DFT results

Crystal & Space group & Functional & Remark & Result & measured \\
\hline
rhombohedral F6 Pb2 Zn1 & R-3 & r2SCAN & - & calculated band gap 5.01 eV & - \\
rhombohedral Pt2 Rb1 Te3 & R-3m & PBE & - & net moment 0.00 μB/atom & - \\
Cr2BF9 & P4132 & r2SCAN+U+rVV10 & the magnetic order is undecided & largest atomic moment 2.42 μB; magnetisation 0.47 T & - \\
Cs2MgSiS4 & C2 & PBE & - & energy of formation -1.24 eV/atom & - \\
Ba5Mg2Th2O11 & I4/mmm & r2SCAN & - & density 6.78 g/cm³; energy above competing phases 21 meV/atom; cohesive energy 6.06 eV/atom & - \\
orthorhombic Ac1 Cu1 Mg1 S3 & Cmcm & HSEsol & - & calculated band gap 1.84 eV & - \\
CsYW2O8 & Pccm & HSE06 & - & volume 16.6 Å³/atom & - \\
Cs2ZnSiTe4 & C2 & r2SCAN & - & volume 41.2 Å³/atom & - \\
rhombohedral Bi2 Hf5 S13 & R-3m & mBJ & - & calculated excess of the least direct gap over the band gap in mBJ 0.68 eV & - \\
Sc2IrAl & Fm-3m & PBE & - & energy of formation -0.73 eV/atom & - \\
rhombohedral Al2 C3 N1 Y3 & R3m & PBEsol & - & net moment 0.00 μB/atom & - \\
orthorhombic Ca1 Mg9 O10 & Pmmm & HSE06 & - & calculated least direct gap 6.14 eV & - \\
hexagonal F1 S1 Zr2 & P6$_{3}$/mmc & PBE & - & shear modulus 19 GPa; Young's modulus 52 GPa & - \\
trigonal manganese fluosilicate & P312 & r2SCANh & - & largest atomic moment 4.31 μB; magnetisation 0.00 T; lead of parallel spins over the best other order -1 meV per magnetic atom & - \\
trigonal Ge3 I8 La8 & P-3m1 & r2SCAN & - & volume 40.4 Å³/atom & - \\
orthorhombic K1 Na1 Se1 & Pnma & r2SCAN+rVV10 & - & bulk modulus 25 GPa & - \\
tetragonal Be1 Mg1 O2 & I-42d & r2SCAN & - & density 3.00 g/cm³; energy above competing phases 150 meV/atom; cohesive energy 5.62 eV/atom & - \\
ζ-Ta$_{4}$C$_{3}$ & - & r2SCAN & - & bulk modulus 303 GPa & - \\
tetragonal F2 I1 K1 & P4/mmm & r2SCAN & - & energy of formation -1.86 eV/atom & - \\
rhombohedral Bi1 Na2 O6 Ru1 & R-3 & r2SCAN & - & density 5.70 g/cm³; cohesive energy 4.09 eV/atom & - \\
monoclinic lithium orthothiostannate & C2/c & TASK & - & calculated excess of the least direct gap over the band gap in TASK 0.00 eV & - \\
GdIr4Si & Cmmm & r2SCAN & - & energy of formation -0.65 eV/atom & - \\
SrPdF4 & P42/mmc & r2SCAN & - & net moment 0.00 μB/atom & - \\
CdGeO3 ilmenite & R-3 & r2SCAN & - & volume 11.3 Å³/atom & CdGeO3 (C2/c): volume 12.98 Å³/atom (diffraction) \\
orthorhombic cesium vanadium trioxide & Pbcm & r2SCAN+rVV10 & - & bulk modulus 31 GPa & bulk modulus 62.9 GPa (single crystal, linear P-V fit, diamond-anvil single-crystal XRD) \\
monoclinic Cs2 Nb1 Se6 Ti1 & Cm & r2SCAN+rVV10 & - & density 4.93 g/cm³; energy above competing phases 38 meV/atom; cohesive energy 4.15 eV/atom; states at Fermi level 0.47 per eV per atom & - \\
Ba2Ag4PbS5 & R-3m & HSE06 & - & calculated least direct gap 1.39 eV; density 5.98 g/cm³; energy above competing phases 42 meV/atom & - \\
cubic Pd6 Tl1 Y1 & Fm-3m & r2SCAN & - & volume 16.8 Å³/atom & - \\
Rb2CuTaS4 & Fddd & HSE06 & - & calculated least direct gap 3.32 eV & - \\
tetragonal potassium tetrafluorocuprate(II) & I4/mmm & r2SCAN & the magnetic order is undecided & net moment 0.14 μB/atom & - \\
tetragonal Al3 Co1 & P4$_{2}$/mnm & PBE & - & density 3.79 g/cm³; energy above competing phases 22 meV/atom; cohesive energy 4.22 eV/atom; states at Fermi level 0.21 per eV per atom & - \\
monoclinic Ga1 H3 Na1 & P2$_{1}$/c & r2SCAN & - & volume 13.3 Å³/atom & - \\